Calculated properties

| formula | symmetry | case | theory | remark | result | measured |
|---|---|---|---|---|---|---|
| TiF2 | Fm-3m | - | r2SCAN | - | maximum site-projected spin moment 1.720 μB | - |
| LiFePO4 | Pnma | -3% biaxial strain in the (001) plane | r2SCAN | not the ground state | maximum site-projected spin moment 3.651 μB | unstrained LiFePO4 (olivine, Pnma): ordered moment 3.8 μB (for Fe, neutron diffraction) |
| NaBiRu2O6 | P4mm | - | PBE | doubtful | maximum site-projected spin moment 0.162 μB | - |
| V2Ni3P2O14 | P-1 | - | r2SCAN | - | maximum site-projected spin moment 1.410 μB | - |
| AlW2VO8 | P2/c | - | PBE+U | - | maximum site-projected spin moment 1.880 μB | - |
| KV2MoO8 | C2/m | - | PBE+U | - | maximum site-projected spin moment 0.880 μB | - |
| Mn2NiV6O18 | P-1 | - | r2SCAN | - | maximum site-projected spin moment 4.380 μB | - |
| AgCrSSe | R3m | - | PBEsol+U | - | maximum site-projected spin moment 3.055 μB | - |
| Ni | Fm-3m | spins alternating (111) planes | PW91 | - | maximum site-projected spin moment 0.093 μB | Ni (fcc, Fm-3m): ordered moment 0.6 μB (for Ni, 0 K, neutron diffraction) |
| LiCoSn4 | I4/mcm | - | PBE | - | maximum site-projected spin moment 0.000 μB | - |
| BaSr2Mn2O6 | I4/mmm | - | PBE+U | - | maximum site-projected spin moment 3.830 μB | - |
| Gd2CF2 | P-3m1 | - | r2SCAN | - | maximum site-projected spin moment 6.772 μB | - |
| Sr2CaV2O7 | I4/mmm | - | r2SCAN | - | maximum site-projected spin moment 0.900 μB | - |
| Zr4MnP | P4/mcc | - | PBE | - | maximum site-projected spin moment 1.710 μB | - |
| LiGd2Si3 | P6/mmm | - | PBE+U | - | maximum site-projected spin moment 6.960 μB | - |
| chromic iodide | - | two-dimensional structure, in-plane strain: +1.5%, biaxial | PBEsol | - | maximum site-projected spin moment 2.937 μB; total energy per atom referenced to zero strain 2.186 meV/atom; average in-plane stress (tensile positive) 0.483 N/m | - |
| Rb2LiCr3F12 | R-3m | - | PBE+U | - | maximum site-projected spin moment 2.900 μB | - |
| CrF2 | P21/c | +2.4% biaxial strain in the (100) plane, other dimensions held | r2SCAN0 | - | maximum site-projected spin moment 3.789 μB | unstrained CrF2 (distorted rutile, P21/c): ordered moment 3.96 μB (for Cr) |
| CuCr4VS8 | F-43m | (001) in-plane biaxial strain of -1.5% | PBE | not the ground state | maximum site-projected spin moment 2.819 μB; total energy per atom referenced to zero strain 3.515 meV/atom; average in-plane stress (tensile positive) -2.040 GPa | - |
| Ni2Cr3CGe3 | P6_3/mcm | - | PBE | - | maximum site-projected spin moment 0.730 μB | - |
| cubic CsMnF3 | Pm-3m | - | PBE | not the ground state | maximum site-projected spin moment 4.452 μB | ordered moment 4.77 μB (for Mn, 10 K, neutron powder diffraction) |
| NaLa2FeO6 | R-3 | under biaxial strain of +2% in the (11-20) plane, other dimensions fixed | LAK | - | maximum site-projected spin moment 2.726 μB | - |
| Pb2ZnV2O8 | Cmce | - | r2SCAN | - | maximum site-projected spin moment 0.000 μB | - |
| EuMnCoAs2 | I-4m2 | -2.4% uniaxial strain parallel to [110] | PBEsol | - | maximum site-projected spin moment 6.669 μB; total energy per atom referenced to zero strain 5.256 meV/atom; uniaxial stress σ (positive in tension) -4.093 GPa | - |
| Ba2Cr2O5 | Pbam | - | PBE+U | - | maximum site-projected spin moment 2.890 μB | - |
| CsBe3CoF9 | P-6c2 | - | PBE+U | - | maximum site-projected spin moment 2.820 μB | - |
| SrLa3Co4P4 | P4mm | - | PBE | - | maximum site-projected spin moment 0.730 μB | - |
| VWN2Se2 | P4/mmm | (001) in-plane biaxial strain of -1.5% | PBE | - | maximum site-projected spin moment 0.791 μB | - |
| Mn2P2S3Se3 | Cm | - | rev-vdW-DF2 | - | maximum site-projected spin moment 4.142 μB | MnPS1.5Se1.5 (alloy, layered rhombohedral, MnPSe3 type, R-3): ordered moment 4.37 μB (for Mn, 15 K, neutron magnetic PDF) |
| V2WMoS8 | P-6m2 | - | HSE06 | - | maximum site-projected spin moment 1.145 μB | - |
| Mn2SeTe | P2/m | -1.5% uniaxial strain along [001] | rSCAN | - | maximum site-projected spin moment 4.259 μB | - |
| Pb2ZrRuO6 | R3m | with the lattice vectors of Pb2ZrSnO6 | PBE | doubtful | maximum site-projected spin moment 1.397 μB | - |